DFT results

| crystal | symmetry | case | experiment | method | volume per atom [Å^3/atom] |
|---|---|---|---|---|---|
| cubic Mg$_{2}$Ge | - | - | - | LDA | 20.7 |
| CuAlCl$_{4}$ | P2/m | - | CuAlCl4 (Pna21): volume = 25.06 Å³/atom (293 K, diffraction) | PBE+D3(BJ) | 20.7 |
| alpha-Ti | P63/mmc | +1% uniaxial strain along [1-100] | unstrained Ti (P63/mmc): volume = 17.66 Å³/atom (diffraction) | LDA | 16.2 |
| Mg4ZnO5 | I4/m | +1% biaxial strain in the (001) plane | - | PET-OMAD-S (machine-learned potential) | 9.6 |
| SrPbTi$_{2}$O$_{6}$ | P4/mmm | under biaxial strain of -2% in the (001) plane | - | MACE-MPA-0+D3(BJ) (machine-learned potential) | 11.9 |
| IrCuAl$_{4}$ | Cmmm | - | - | PBEsol | 16.5 |
| Nb$_{2}$VCN$_{2}$ | P$\bar{3}$m1 | - | - | PBE | 10.3 |
| ordered MgTi$_{0.5}$Hf$_{0.5}$O$_{3}$ | R3 | - | - | LAK | 10.9 |
| Ta4VC5 | I4/mmm | - | - | PET-OMAD-S (machine-learned potential) | 10.6 |
| HfGeO4 | P-421m | - | HfGeO4 (I41/a): volume = 10.34 Å³/atom (diffraction) | PBE | 11.2 |
| Zn$_{2}$CdO$_{3}$ | Cmc2$_{1}$ | under biaxial strain of +2% in the (001) plane | - | PET-OMat-S+D3(BJ) (machine-learned potential) | 13.7 |
| Cd$_{3}$S$_{2}$Te | C2/m | - | - | MACE-MPA-0 (machine-learned potential) | 23.9 |
| YPtBi | F-43m | - | - | PET-OMat-S (machine-learned potential) | 25.6 |
| Ta8C5 | R-3m | - | - | PBE | 13.2 |
| rhombohedral BaTiO$_{3}$ | - | +1% strain applied along the [0001] axis | unstrained BaTiO3 (R3m): volume = 12.84 Å³/atom (diffraction) | PET-OMat-S (machine-learned potential) | 13.7 |
| GeTiO3 | Pm-3m | - | - | PBE+U | 11.8 |